{"compound": "SeS2 (selenium disulphide)", "space_group": "C2", "system": "+1% strain applied along the [010] axis", "method": "rVV10", "calculated energy band gap [eV]": 1.40}
{"compound": "KGaO2 (potassium metagallate)", "space_group": "I-42d", "method": "HSE06", "calculated smallest valence-to-conduction band gap at the same k-point [eV]": 4.816}
{"compound": "Pt3NiCo5", "space_group": "P31m", "method": "PBEsol", "magnetization M [μ_B/atom]": 1.14}
{"compound": "MnCu2Al", "space_group": "Fm-3m", "system": "on the lattice of MnNi2Al", "method": "HSE06", "magnetization M [μ_B/atom]": 1.02, "experiment": "unstrained MnCu2Al (L21, Fm-3m): saturation moment per atom = 1.03 μB (spontaneous magnetisation at 4.2 or 5 K)"}
{"compound": "LiO8", "space_group": "Cm", "method": "r2SCAN", "remark": "doubtful: the cells may differ in a second way, such as a distortion that only some of them made, so their differences needn't come from the stated change; without LO-TO splitting", "top zone-centre optical mode [1/cm]": 1541}
{"compound": "Co4Cr3Ge2", "space_group": "P-3m1", "method": "HSE06", "remark": "doubtful: the cell isn't fully relaxed", "density of states N(E) averaged over approximately E_F ± 0.2 eV [states/eV per atom]": 0.265, "spin polarization P close to the Fermi level [%]": 65.92, "maximum site-projected spin moment [μ_B]": 2.808}
{"compound": "MnMoAl", "space_group": "P4/nmm", "method": "MACE-MPA-0 (machine-learned potential)", "C44 [GPa]": 87.78, "Voigt-Reuss-Hill Poisson ratio ν_VRH": 0.274, "polycrystalline longitudinal sound velocity [km s⁻¹]": 5.816, "v_t (polycrystal) [km s⁻¹]": 3.243, "Debye temperature (elastic) [K]": 445.1}
{"compound": "SnK2BaS2Se2", "space_group": "C2", "method": "PBEsol", "remark": "without LO-TO splitting", "top zone-centre optical mode [1/cm]": 339}
{"compound": "Al5P4As", "space_group": "Imm2", "method": "PET-MAD-S 1.6 (machine-learned potential)", "formation enthalpy [eV/atom]": -0.71}
{"compound": "CdHg5Se3Te3", "space_group": "P3m1", "method": "SG4", "volume per atom [Å3/atom]": 31.7}
{"compound": "AlGa5In2N8", "space_group": "P3m1", "method": "PET-MAD-S 1.6 (machine-learned potential)", "direction-averaged lattice contribution to the thermal conductivity at room temperature [W/m·K]": 59.04, "lattice thermal conductivity perpendicular to the c axis at room temperature [W/m·K]": 76.24, "lattice thermal conductivity in the c direction at room temperature [W/m·K]": 24.64, "average κ_L at room temperature (isotopically pure) [W/m·K]": 63.45}
{"compound": "Ti2Si3C5", "space_group": "I-4m2", "method": "PBEsol", "lowest optical phonon frequency at Γ (imaginary shown as negative) [1/cm]": 121.7}
{"compound": "InAcSe2", "space_group": "P21/m", "system": "same cell size and shape as AcInTe2", "method": "PBEsol", "static relative permittivity": 38.1}
{"compound": "Ac4N2O2BrCl", "space_group": "C222", "method": "r2SCAN", "D_calc [g/cm3]": 7.273, "mean nearest-neighbour distance [Å]": 2.701, "cell length a [Å]": 6.020, "length of lattice vector b [Å]": 13.65, "c lattice constant [Å]": 6.020, "average bond length from Br to its 22 closest atoms [Å]": 4.015}
{"compound": "LiScBaSSe2", "space_group": "Cmcm", "method": "GW (G₀W₀@r²SCAN)", "calculated energy band gap [eV]": 2.56}
{"compound": "ZnSc2ZrN4", "space_group": "I-4", "method": "HSE06", "remark": "without LO-TO splitting", "top zone-centre optical mode [1/cm]": 705}
{"compound": "epsilon-bismuth sesquioxide", "system": "biaxially strained by -3% in the (100) plane", "method": "r2SCAN", "volume per atom [Å3/atom]": 17.8, "experiment": "unstrained Bi2O3 (Pccn): volume = 17.62 Å³/atom (293 K, diffraction)"}
{"compound": "VTaNb2C4", "space_group": "R-3m", "method": "PBEsol", "remark": "without LO-TO splitting", "top zone-centre optical mode [1/cm]": 684}
{"compound": "SnPbMg2Se4", "space_group": "P2/m", "method": "PBEsol", "v_t (polycrystal) [km s⁻¹]": 2.256, "Debye temperature (elastic) [K]": 259.5}
{"compound": "Zr3Se2S", "space_group": "R32", "method": "PBEsol", "G_H [GPa]": 84.27, "E_Hill [GPa]": 210.0, "max. Γ phonon freq. (computed cell) [1/cm]": 302.5, "energy of mixing ΔE_mix (reference states: ZrS and ZrSe, both in space group P-6m2) [meV/atom]": 19.61, "Voigt-Reuss-Hill Poisson ratio ν_VRH": 0.246, "polycrystalline longitudinal sound velocity [km s⁻¹]": 6.037}
{"compound": "Al2GaN2As", "space_group": "P21", "method": "r2SCAN", "calculated energy band gap [eV]": 2.73}
{"compound": "CdAg2SiSTe3", "space_group": "Cm", "method": "rev-vdW-DF2", "Debye temperature (elastic) [K]": 161.1}
{"compound": "TiSr2O3F2", "space_group": "P4/nmm", "method": "r2SCAN", "formation enthalpy [eV/atom]": -3.68}
{"compound": "NiRb2Br5", "space_group": "I4mm", "method": "SevenNet-l3i5 (machine-learned potential)", "formation enthalpy [eV/atom]": -1.09}
{"compound": "K3H2Cl", "space_group": "P-3m1", "method": "PBEsol", "bulk modulus [GPa]": 15}
{"compound": "Ni4Mn3Co", "space_group": "P4/mmm", "system": "+2.4% strain applied along the [110] axis", "method": "OFR2", "remark": "not the ground state", "density of states N(E) averaged over approximately E_F ± 0.2 eV [states/eV per atom]": 1.124, "spin polarization P close to the Fermi level [%]": 20.68, "maximum site-projected spin moment [μ_B]": 2.016}
{"compound": "Pb3CdS2Se2", "space_group": "Pmm2", "system": "same cell size and shape as MgPb3S2Se2", "method": "PBEsol", "remark": "without LO-TO splitting", "top zone-centre optical mode [1/cm]": 202}
{"compound": "Hf2Mo", "space_group": "I4/mmm", "method": "LDA", "density of states N(E) averaged over approximately E_F ± 0.2 eV [states/eV per atom]": 1.399, "average Fermi velocity [10⁵ m/s]": 3.338}
{"compound": "Zr3C2N", "space_group": "I4/mmm", "method": "r²SCAN+rVV10+SOC", "formation enthalpy [eV/atom]": -1.44}
{"compound": "Sr2Ca2Cd2P2BiSb", "space_group": "Cm", "method": "PBEsol", "reciprocal of the direction-averaged inverse hole effective mass [m_0]": 0.255, "G_H [GPa]": 24.94, "E_Hill [GPa]": 62.31, "Voigt-Reuss-Hill Poisson ratio ν_VRH": 0.249, "polycrystalline longitudinal sound velocity [km s⁻¹]": 3.782}
{"compound": "NaIF2", "space_group": "P63/mmc", "method": "r2SCAN", "remark": "without LO-TO splitting", "top zone-centre optical mode [1/cm]": 470}
{"compound": "Ag5LaF8", "space_group": "I-4m2", "method": "r²SCAN+rVV10+SOC", "remark": "doubtful: it includes the strain energy of another functional's geometry", "formation enthalpy [eV/atom]": -2.07}